Calculated properties

When ordered PbS0.4Se0.6 (space group R-3m) (+0.5% uniaxial strain along [11-20]) is calculated with GGA-PBE, the computed band gap E_g is 0.44 eV.
We ran LAK on ThIr2Si2 (thorium iridium silicide) (space group P4/nmm) (+3% biaxial strain in the (001) plane, other dimensions held) and found that its computed band gap E_g is 0.00 eV. When unstrained ThIr2Si2 (P4/nmm) is measured, the band gap is 0 eV (a metal, no gap).
When ilmenite cadmium metastannate (space group R-3) (+1.6% uniaxial strain along [0001]) is calculated with HSE06@PBE, the computed band gap E_g is 2.67 eV. In experiments on unstrained CdSnO3 (ilmenite, R-3), the band gap is 3.07 eV.
We ran RPBE on InGaPAs (space group R3m) (remark: doubtful: the gap is so narrow that the bands may be crossed or inverted) and found that its computed band gap E_g is 0.12 eV.
We ran PBE0 on NaMgAs (space group P4/nmm) (-2.25% biaxial strain in the (001) plane, other dimensions held) and found that its computed band gap E_g is 2.60 eV.
We ran RPBE on ordered Hf0.5Ti0.5O2 (space group Pnc2) (+1.2% biaxial strain in the (001) plane) and found that its computed band gap E_g is 2.97 eV. Measurements on Hf0.5Ti0.5O2 (orthorhombic, Pbcn) find an optical gap of 3.42 eV (film, annealed, indirect allowed transition, XPS Hf:Ti 0.38:0.62, optical absorption).
We ran GGA-PBE on Ni3Zn2Al intermetallic (space group P4/mmm) (+1.2% uniaxial strain along [110]) and found that its computed band gap E_g is 0.00 eV.
When Ca2Hf2SiCl5 (space group Immm) is calculated with GGA-PBE, the computed band gap E_g is 0.00 eV.